DFT results

At the PET-OMat-S (machine-learned potential) level, Ir1 O3 Ti1 in R-3m shows an elastic tensor component C44 of 52.03 GPa, a Voigt-Reuss-Hill Poisson ratio ν_VRH of 0.395, an aggregate compressional wave velocity VP of 5.468 km/s, a transverse wave speed cT in a polycrystalline solid of 2.274 km/s and a Debye temperature from elastic constants of 340.5 K.
At the r2SCAN meta-GGA level, NiB4 in R-3m shows a N(E) within ~0.2 eV of EF of 0.159 states/eV per atom.
According to DFT (PBEsol), La4BiSe2S in Fmmm has a N(E) within ~0.4 eV of EF of 0.548 states/eV per atom.
According to HSE06 hybrid DFT, Ag3 La4 Pd1 in Pmm2 (+0.75% biaxial strain in the (001) plane) has an average volume per atom of 28.6 A^3/atom.
At the DFT (PBEsol) level, Cd2 Pb8 S5 Se1 Te4 in Cm shows a heat of formation of -0.44 eV atom⁻¹.
According to DFT (PBEsol), B4 Pu1 Ru1 in Cmmm (+3% uniaxial strain along [010]) (remark: not the ground state) has a magnetic moment per atom of 0.75 μB/atom.
At the HSE06 hybrid DFT level, Cu1 Ga2 S4 in P-3m1 shows a theoretical E_gap of 0.00 eV.
At the SOGGA11 level, Hf1 Ta2 Zn3 in P4/mmm shows a lowest zone-center optical phonon frequency (negative if imaginary) of 74.64 cm-1.
According to r2SCAN meta-GGA, Ca2 Fe3 O8 Y1 in P4/mmm has an average volume per atom of 12.2 A^3/atom.
According to r2SCAN meta-GGA, Ho1 Na1 O2 in R-3m has a heat of formation of -3.14 eV atom⁻¹.
According to DFT (PBEsol), C1 Fe3 N5 Ti3 in P3m1 has a N(E) within ~0.4 eV of EF of 0.635 states/eV per atom, a spin polarization around the Fermi energy of -37.45 % and a largest atomic spin magnetic moment of 1.174 μB.
According to HSE06 hybrid DFT, Cu9 Zn2 in C2/m has a N(E) within ~0.4 eV of EF of 0.222 states/eV per atom.
According to MS2, Bi1 H1 Rb1 Y1 in R3m (remark: doubtful) has an effective mass of electrons of 1.64 m_0.
Measurements on unstrained P (orthorhombic layered black phosphorus, Cmce) find a band gap of 0.3 eV (electrical measurements). According to HSE06+D3, phosphorus in R-3m (+2.4% uniaxial strain along [0001]) has a theoretical E_gap of 3.78 eV.
According to DFT-LDA, Cu1 W3 in Immm (on the lattice of TiW3) has a N(E) within ~0.2 eV of EF of 0.789 states/eV per atom and a ⟨vF⟩ of 3.708 10⁵ m/s.
According to DD-PBE0, As1 Ca1 Mg1 P1 Sr1 in Cmc21 has a theoretical smallest valence-to-conduction band gap at the same k-point of 1.980 eV.